Calculated properties

[DD-r2SCANH with spin-orbit coupling] orthorhombic SrNH [Pnma]: theoretical band gap = 4.04 eV
[DD-r2SCANH with spin-orbit coupling] orthorhombic La2ZrO5 [Pnma]: theoretical band gap = 6.08 eV
[HSE06] orthorhombic PrLuSe3 [Pnma] (remark: 4f levels left out): theoretical band gap = 2.57 eV [experimental value: PrLuSe3 (Cmcm): optical gap 1.56 eV (at an unstated temperature, by diffuse reflectance)]
[r2SCANh] zinc blende InSb [F-43m]: theoretical band gap = 0.47 eV [experimental value: band gap 0.16 eV]
[r2SCAN+U] Ni16Sn15SiO48 [R3]: theoretical band gap = 2.47 eV
[r2SCAN+rVV10] tetragonal Y5SnS4 [I4/m]: theoretical band gap = 0.00 eV
[G0W0 with spin-orbit coupling] cubic K3BiSe3 [P2_13]: theoretical band gap = 3.21 eV
[G0W0 with spin-orbit coupling] CuAu-ordered GaAs0.5P0.5: theoretical band gap = 1.97 eV [experimental value: GaAs0.5P0.5 (alloy, F-43m): band gap 2.0 eV (300 K)]
[GW (G0W0 from r2SCAN)] orthorhombic CsTmSiS4 [P2_12_12_1], start: r²SCAN (remark: 4f levels left out): theoretical band gap = 4.87 eV
[HSE06] monoclinic Sn3Ge8VTe12 [Cm]: theoretical band gap = 0.18 eV
[r²SCAN] Ca2HgZnS4 [I-42m]: theoretical band gap = 1.89 eV
[HSE06] cubic Pb15ZnTe16 [Im-3m]: theoretical band gap = 0.75 eV
[r²SCAN] SmAuIn [P-62m] (remark: 4f levels left out): theoretical band gap = 0.00 eV
[HSE06] triclinic Sr7NiRh8Te8O48 [P1]: theoretical band gap = 1.67 eV
[G0W0 with spin-orbit coupling] CdInBr3 [Pnma]: theoretical band gap = 3.51 eV
[r²SCAN] cubic Pr3Ni4Ga4 [I-43m] (remark: 4f levels left out): theoretical band gap = 0.00 eV
[r²SCAN] Zr2N [P-31m]: theoretical band gap = 0.00 eV
[r²SCAN] La2SbH3 [P-3m1]: theoretical band gap = 1.04 eV
[HSE06] MgCd7O8 [Cm]: theoretical band gap = 1.45 eV
[G0W0 with spin-orbit coupling] monoclinic AgMgGaTe3 [Cm]: theoretical band gap = 1.19 eV
[r2SCANh] Ag7CuGe4Se4S8 [P1]: theoretical band gap = 1.41 eV
[HSE06] KHTeOF4 [P21]: theoretical band gap = 6.79 eV
[HSE06] orthorhombic Ca3MgTe4 [Cmmm]: theoretical band gap = 2.23 eV
[HSE06] orthorhombic RbLa2CuSe4 [Cmcm]: theoretical band gap = 1.92 eV
[evGW0] monoclinic TlIn5Se7 [P2_1/m]: theoretical band gap = 1.03 eV
[r²SCAN] orthorhombic NbSn [Pnma]: theoretical band gap = 0.00 eV
[r2SCAN+rVV10] cubic HfSb [P2_13]: theoretical band gap = 0.00 eV
[HSE06] rhombohedral Zn2In2O5 [R3m]: theoretical band gap = 2.46 eV [experimental value: Zn2In2O5 (phase not stated): band gap 2.9 eV (3.6e+20 carriers per cm³)]
[HSE06] triclinic Ca35RuN12Te18 [P1]: theoretical band gap = 1.85 eV
[HSE06] orthorhombic InGaS3 [Cmc2_1]: theoretical band gap = 2.62 eV [experimental value: InGaS3 (P61): band gap 2.73 eV (imaging spectroscopic ellipsometry)]
[r²SCAN] hexagonal SmCdGa [P-62m] (remark: 4f levels left out): theoretical band gap = 0.00 eV
[HSE06+D3] rhombohedral Rb3K3Zn4Sn3Se13 [R3m]: theoretical band gap = 2.27 eV [experimental value: Rb3K3Zn4Sn3Se13 (trigonal): band gap 2.6 eV (single crystal)]